Calculated properties

Calculations on Ga<sub>3</sub>Na<sub>3</sub>Sb<sub>4</sub>O<sub>12</sub> (space group I-43d) with DFT (r2SCAN) yield a bulk modulus B<sub>0</sub> of 41 GPa.

With derived from HSE06, and from the study of doping limits (r2SCAN, against HSE06's band edges), we obtain for MgSnP2 (space group Pna21) a separation of the n-type and p-type Fermi-level pinning energies of 1.29 eV.

Calculations on the (2 1 1) facet of HfGe (space group Pnma) with DFT (r2SCAN) yield a workfunction of 3.90 eV.

With r2SCAN+rVV10, we obtain for Ga<sub>3</sub>ZnNaGeTe<sub>4</sub> (space group P2<sub>1</sub>3) a G-modulus of 24 GPa and a Young's modulus (Y) of 61 GPa.

With DFT (r2SCAN), we obtain for HfAl (space group P4/mmm) a V/N of 18.6 Å³/atom.

With an estimate of Ce³⁺'s light (PBEsol ΔSCF and a learned potential's force constants), we obtain for ZrCaSr<sub>3</sub>O<sub>6</sub> (space group R-3c) an estimated Stokes shift of the Ce³⁺ emission of 0.30 eV and an estimated spectral width of each of the two luminescence bands of trivalent cerium at 300 K of 222 meV.

Calculations on Ni3Pt13Cu2 (space group P-31m) with DFT (r2SCAN) yield a formation enthalpy of -0.11 eV per atom.

Calculations on a neutral Bi vacancy in K2BiTeS (space group P-1) with r2SCAN+rVV10 yield a total magnetic moment change ΔM upon vacancy formation of 1 Bohr magnetons.

With DFT (r2SCAN), we obtain for the (0 0 1) facet of ordered Hf<sub>1.5</sub>ZrTi<sub>0.5</sub>C<sub>2</sub>N (space group Pmma) (slab: large) a ΔE_CO* (r2SCAN) of -0.52 eV.

With DFT (r2SCAN), we obtain for Cu<sub>2</sub>NiBa<sub>3</sub> (space group Cmcm) a density of 4.95 g/cm^3, an energy above the lowest-energy combination of other phases of 76 meV atom⁻¹, a cohesive energy of 3.05 eV per atom and a N(E<sub>F</sub>) of 0.75 per eV per atom.

With r2SCAN+rVV10, we obtain for SnZnSbP (space group Cc) a bulk modulus B<sub>0</sub> of 61 GPa.

Calculations on the (1 1 1) facet of fluorite-type In<sub>2</sub>Au with DFT (r2SCAN) yield a workfunction of 4.12 eV.

Calculations on NiCa<sub>2</sub>O<sub>3</sub>Br (space group P4/nmm) with r2SCAN+rVV10 yield a density of 4.32 g/cm^3, an energy above the lowest-energy combination of other phases of 27 meV atom⁻¹, a cohesive energy of 5.08 eV per atom and a N(E<sub>F</sub>) of 0.15 per eV per atom.

Calculations on the (1 1 1) facet of AlNi<sub>2</sub>Si<sub>3</sub> (space group Pn-3m) (spin-restricted) with DFT (r2SCAN) yield a workfunction of 4.69 eV.

Calculations on Al<sub>2</sub>Ru<sub>4</sub>CsAs<sub>2</sub> (space group P4/mmm) with DFT (r2SCAN) yield a formation enthalpy of -0.41 eV per atom.

Calculations on Ti5ON4 (space group Immm) with DFT (r2SCAN) yield a G-modulus of 174 GPa and a Young's modulus (Y) of 432 GPa.